With GGA-PBEsol, we obtain for Al2In3AsSb4 (space group R3m) an average volume per atom of 31.1 Å3/atom. Calculations on half-Heusler lithium zinc phosphide with GGA-PBEsol yield an average volume per atom of 15.3 Å3/atom. In the lab, it shows a volume of 16.08 Å³/atom (diffraction). Calculations on BaPb3 (space group R-3m) with GGA-PBE yield an average volume per atom of 34.8 Å3/atom. Calculations on wurtzite BP (space group P63mc) with r2SCAN meta-GGA yield an average volume per atom of 11.7 Å3/atom. In the lab, BP (F-43m) shows a volume of 11.77 Å³/atom (diffraction). Calculations on In3Al3SbAs4P (space group Cm) with r2SCAN meta-GGA yield an average volume per atom of 26.1 Å3/atom. With PET-MAD-S 1.6 (machine-learned potential), we obtain for TiZrSi4 (space group P2/c) an average volume per atom of 15.3 Å3/atom. Calculations on GaAl3H12 (space group R-3m) with r2SCAN meta-GGA yield an average volume per atom of 11.5 Å3/atom. With rigid-ion Morse (force field), we obtain for Zn2SiO4 (space group Pbam) an average volume per atom of 9.2 Å3/atom. When Zn2SiO4 (R-3) is measured, the volume is 12.46 Å³/atom (diffraction). With MACE-MPA-0 (machine-learned potential), we obtain for Ti2CaO4 (space group Cmcm) an average volume per atom of 11.0 Å3/atom. Experimentally, it has a volume of 10.87 Å³/atom (diffraction). With GGA-PBEsol, we obtain for Ga3AlP4 (space group P-43m) an average volume per atom of 20.2 Å3/atom. Calculations on TaLaN2F2 (space group Cmc21) with SevenNet-l3i5 (machine-learned potential) yield an average volume per atom of 15.1 Å3/atom. With Stillinger-Weber (force field), we obtain for ZnCd3Te4 (space group P-43m) an average volume per atom of 32.5 Å3/atom.